Calculated properties

When IrGd3 [Pnma] is calculated with r²SCAN+rVV10 (remark: the magnetic order is undecided), the net magnetization is 5.74 μB per atom.

In the lab, Co2Si (Pnma) shows a band gap of 0 eV (metallic, no gap). We ran r²SCAN on Co2Si [I4/mcm] and found that its calculated VBM–CBM gap is 0.00 eV.

When Zn3K2Se4 [Ibam] is calculated with HSE, the ΔH_f is -1.04 eV atom⁻¹.

When the ordered GaSb0.75As0.25 (01-11) surface [P3m1] is calculated with r²SCAN+rVV10, the surface energy is 0.76 J/m^2.

We ran r²SCAN on the SnIn2ZnP4 (102) surface [I-42m] and found that its ionization potential (IP) is 5.37 eV.

We ran r²SCAN on Cr3Te4 [I-43m] and found that its modulus of rigidity (G) is 26 GPa and its E is 66 GPa.

We ran r²SCAN on the (21-1) surface of Lu8O11 [Cc] (remark: may be polar) and found that its surface energy is 1.09 J/m^2.

We ran HSE on Ga12BiAs11 [P3m1] and found that its calculated VBM–CBM gap is 0.85 eV.

We ran r²SCAN+rVV10 on the Be4PoTe3 (102) surface [I-42m] and found that its ionization potential (IP) is 5.35 eV.

When NiMg2Lu [Cmcm] is calculated with r²SCAN, the atomic volume is 20.7 Å^3/atom.

We ran r²SCAN on HfLuBa2HO5 [P4/mmm] and found that its incompressibility is 136 GPa.

We ran r²SCAN+U on Ni3Ga2GeO8 [P213] (elements: metals) and found that its energy cost of the most favourable interchange of two atoms of different species is -0.16 eV.

When K2SnS3 [Pnma] is calculated with the study of doping limits (r²SCAN, against HSE06's band edges), the p-type Fermi-level pinning energy above the valence-band maximum is 0.07 eV, the n-type doping limit (E_CBM − E_F) is -0.27 eV and the larger of the n-type and p-type doping limits is 0.07 eV.

When the Ti5PtSr6O18 (10-10) surface [P-3] (on: cation) is calculated with r²SCAN (remark: with the NH3 split), the adsorption energy for NH3 bound to a cationic metal or metalloid centre is -0.98 eV and the relative energy of adsorption ΔE_ad(H2O) − ΔE_ad(NH3) at a surface metal or metalloid ion is -0.02 eV.

When chalcopyrite BeGeAs2 is calculated with r²SCAN+rVV10, the net magnetization is 0.00 μB per atom.

When RhLaSi2 [Cmcm] is calculated with r²SCAN, the ΔH_f is -0.99 eV atom⁻¹.

We ran r²SCAN+rVV10 on the SnPb7Te8 (1-12) surface [P-1] and found that its surface energy is 0.32 J/m^2.

We ran r²SCAN on the (011) surface of MnP-type WP [Pnma] and found that its E_vac − E_F is 5.02 eV.

When AlNaK2As2 [Ibam] is calculated with r²SCAN+rVV10, the ΔH_f is -0.73 eV atom⁻¹.

When CrB-type YCo [Cmcm] is calculated with r²SCAN+rVV10, the incompressibility is 72 GPa.

We ran r²SCAN+U+rVV10 on the AuCu2O4 (100) surface [C2/c] and found that its surface energy is 1.48 J/m^2.

We ran band alignment in G0W0 (on r²SCAN's bands) on the CHS3 (001) surface [P21] and found that its ionisation potential of the most stable crystal face from one-shot GW is 6.29 eV and its G0W0 electron affinity is 3.27 eV.

When Cu2SO4 [Fddd] is calculated with r²SCAN, the incompressibility is 60 GPa.

When AgCs5P2 [P63/mmc] is calculated with r²SCAN, the atomic volume is 41.3 Å^3/atom.

When the Sn2HfLa2Pb6Te13 (1-11) surface [P-1] is calculated with r²SCAN+rVV10, the surface energy is 0.36 J/m^2.

We ran r²SCAN on the Cu2Zr2Mg (111) surface [P4/mbm] and found that its surface energy is 1.71 J/m^2.

We ran the study of adsorption in HSE06 (starting from r²SCAN's structures) on the Zr27Pd8N24 (0001) surface [R32] and found that its E_ads(H) from HSE06 is -0.26 eV, its HSE06 adsorption energy of OH is 1.19 eV and its ΔE_ads(H) − ΔE_ads(OH) (HSE06) is -1.45 eV.

As measured, SnNbS2 (P63/mmc) has a volume of 20.78 Å³/atom (diffraction). When SnNbS2 [R-3m] is calculated with r²SCAN+rVV10, the atomic volume is 20.9 Å^3/atom.

In the lab, NbNaO3 (Pbcm) shows a bulk modulus of 157.5 GPa (298 K). We ran r²SCAN on NbNaO3 [Fd-3m] and found that its incompressibility is 113 GPa.

We ran r²SCAN on Mg6Cd4Ti8O9 [P-3m1] and found that its atomic volume is 12.5 Å^3/atom.

When RbTm5TeS7 [Cm] is calculated with r²SCAN+rVV10, the modulus of rigidity (G) is 25 GPa and the E is 63 GPa.

We ran r²SCAN on TaWS [P4/nmm] and found that its ρ is 12.84 g cm⁻³, its energy above the convex hull of competing phases is 232 meV/atom, its E_coh per atom is 6.78 eV atom⁻¹ and its DOS at E_F is 0.74 per eV per atom.